First-principles data

SevenNet-l3i5 (machine-learned potential) gives Cu3Mg4O7 (R-3m, #166) a volume of 10 Å³ per atom. MACE-MPA-0 (machine-learned potential) predicts that NbTaNaKO6 (Pmmm, #47) ((100) biaxial strain, ε = -0.8%) has a volume of 13 Å³ per atom. DFT-PBE predicts that Ag2SeBr6 (Fm-3m) has a volume of 30 Å³ per atom. MACE-MPA-0 (machine-learned potential) predicts that Ni4GeSi3 (Pm, #6) ((001) biaxial strain, ε = -1%) has a volume of 12 Å³ per atom. PET-MAD-S 1.6 (machine-learned potential) gives AgMo3 (P2/m, #10) (ε_[100] = +1.5%, uniaxial) a volume of 16 Å³ per atom. PET-OMAD-S (machine-learned potential) predicts that AlSc4Y2N7 (Imm2, #44) has a volume of 12 Å³ per atom. DFT-PBE predicts that NbBa2ScO6 (P4/mmm, #123) has a volume of 14 Å³ per atom. SevenNet-0 (machine-learned potential) predicts that CoMn2O3 (P-3m1, #164) has a volume of 11 Å³ per atom. MACE-MPA-0 (machine-learned potential) predicts that Sn3GeO8 (P2/m, #10) has a volume of 12 Å³ per atom. rigid-ion Morse (force field) predicts that SnZn2GeO6 (R3, #146) (ε_[0001] = +3%, uniaxial) has a volume of 10 Å³ per atom. MACE-MPA-0 (machine-learned potential) predicts that OsNbLi2O6 (R-3, #148) has a volume of 11 Å³ per atom. When unstrained Sn4Ir (I41/acd) is measured, the volume is 22.66 Å³/atom (diffraction). DFT-r2SCAN gives Sn4Ir (Ccce, #68) ((001) biaxial strain, ε = -1.5%) a volume of 23 Å³ per atom. DFT-PBEsol gives Sn2CuAu (P3m1, #156) ((0001) biaxial strain, ε = -1.2%) a volume of 20 Å³ per atom. DFT-PBEsol predicts that InBAl2N4 (P-42m, #111) has a volume of 10 Å³ per atom. PET-MAD-S 1.6 (machine-learned potential) predicts that TaBaO3 (P6_3/mmc, #194) has a volume of 14 Å³ per atom. Experiment gives unstrained MnSe (P63mc) a volume of 24.70 Å³/atom (diffraction). DFT-PBEsol predicts that MnSe (Cmc2_1, #36) (ε_[010] = +1%, uniaxial) has a volume of 23 Å³ per atom.